Within PET-MAD-S 1.6 (machine-learned potential), PdAu (space group R-3m) (+0.8% biaxial strain in the (0001) plane) is found to have a V/N of 16 Å³ per atom. Within GFN1-xTB (tight binding), ordered Hf0.25Ti0.75O2 (space group No. 8) (+2.4% (010) biaxial strain) is found to have a V/N of 12 Å³ per atom. Within DFT (PBE), Sc8InGaAl2N12 (space group No. 2) is found to have a V/N of 11 Å³ per atom. AuIn2 (space group No. 225) (+1% (001) biaxial strain) was studied in DFT (PBEsol), where its V/N equals 23 Å³ per atom. Experiment gives unstrained AuIn2 (Fm-3m) a volume of 22.91 Å³/atom (diffraction).